First-principles data

PBE+D3 run on wurtzite GaP(11-20) (P63mc, No. 186), 5.8 Å thick film finished: electron affinity = 4.50 eV [observed: GaP (F-43m): electron affinity 3.75 eV]
HSE06 run on ScBiSb2Te6, neutral Te vacancy defect (v(Te)) (site 2 of 6) in a sheet, periodic cell with 20 atoms (remark: doubtful) finished: electron affinity = 4.73 eV
PBE+D3 run on BiSbTe3 (R3m, No. 160), 2D form, 2-layer stack (remark: doubtful) finished: valence band maximum below the vacuum level = 4.92 eV
WC run on VNbO4 (I41md) (remark: doubtful: it includes the strain energy of another functional's geometry) finished: E_form = -2.66 eV/atom
HSE06@PBE run on chalcopyrite AgGaTe2 finished: calculated direct band gap = 1.109 eV [observed: band gap 1.32 eV]
PBEsol run on ordered Sc0.75Al0.25N(010) (C2/m, No. 12), 6.2 Å thick film finished: valence band maximum below the vacuum level = 3.54 eV
PBE run on ordered In0.75Ga0.25Sb0.25P0.75 (R3m, No. 160) finished: Voigt–Reuss–Hill shear modulus = 28.91 GPa, Young's modulus (Voigt–Reuss–Hill average) = 73.56 GPa, maximum zone-centre phonon frequency ω_max of the modelled cell = 295.1 cm^-1, mixing energy relative to In4SbP3 and Ga4SbP3 in the P-43m structure = 13.91 meV/atom, Poisson's ratio from the Hill-averaged bulk and shear moduli = 0.272, Vickers hardness HV from an empirical formula = 4.365 GPa
r2SCAN run on Hf2Zr3VN6 (C2, No. 5) finished: density of states within about 0.4 eV of the Fermi energy = 0.371 states/eV per atom
SCAN run on ordered Hf0.75Zr0.25N (Pm-3m, No. 221), S dopant on a N site (S(N)) (next to 4 Hf and 2 Zr), on 1 of 16 sublattice sites (remark: doubtful: it includes the strain energy of another functional's geometry) finished: substitution energy E_sub = 2.97 eV
LDA run on 6H-SiC (P63mc), V substituting for Si (site 2 of 3), 1 in 24 finished: net μ_spin per cell = 1 μ_B, largest local spin magnetic moment μ_spin = 1.049 μ_B
r2SCAN run on ordered MgSn0.5Si0.5O3 (R3, No. 146), Al dopant on a Si site (Al(Si)), on 1 of 4 sublattice sites finished: calculated largest energy gap near the Fermi level = 4.351 eV, calculated occupied-unoccupied gap = 0.000 eV
PBEsol run on InGaO3(0001) (R-3, No. 148), 18.8 Å thick film finished: electron affinity = 4.59 eV
PBE run on HfZrO4 (P21), (001) surface, 10.6 Å film finished: electron affinity = 1.64 eV
PBE run on hcp Ru (P63/mmc), (10-10) surface, 9.4 Å film finished: density of states within about 0.2 eV of the Fermi energy = 1.352 states/eV per atom
PBE run on ordered In0.8Ga0.2As (Cm, No. 8), neutral In vacancy defect (v(In)) (site 2 of 4), supercell size: 30 atoms, reference: pure elements (remark: doubtful: it includes the strain energy of another functional's geometry) finished: defect formation energy = 2.43 eV
optB88-vdW run on Ti4AuZn (C2/m, No. 12) finished: density of states within about 0.4 eV of the Fermi energy = 0.793 states/eV per atom
MACE-MPA-0+D3(BJ) (machine-learned potential) run on YSb2O4Br (P4/mmm, No. 123) finished: average volume per atom = 15.9 A^3/atom
revPBE+D3(BJ) run on Cu2Zn(001) (Cmcm, No. 63), 9.2 Å thick film (remark: doubtful: it includes the strain energy of another functional's geometry) finished: E_surf = 2.60 J m-2
PBE run on t-ZrO2(100), 9.0 Å thick film finished: electron affinity = 2.19 eV [observed: ZrO2 (phase not stated): electron affinity 2.4 eV]
PBEsol run on TiFe3N (Pm-3m, No. 221) finished: average volume per atom = 10.2 A^3/atom
PBEsol run on CaCdBi4O12 (Pm, No. 6) finished: hole effective mass mh* harmonically averaged over directions = 2.221 m₀, maximum zone-centre phonon frequency ω_max of the modelled cell = 618.7 cm^-1
PBE run on As2S3, sheet finished: E_form = -0.13 eV/atom
r2SCAN run on Co3Zn2O8 (P63mc), neutral Zn-on-Co antisite, 26-atom cell, from the pure elements finished: defect formation energy = 1.87 eV
PBE run on CaF2 (Fm-3m, No. 225), Na dopant on a Ca site (Na(Ca)), on 1 of 8 sublattice sites finished: net μ_spin per cell = 0.911 μ_B, largest local spin magnetic moment μ_spin = 0.054 μ_B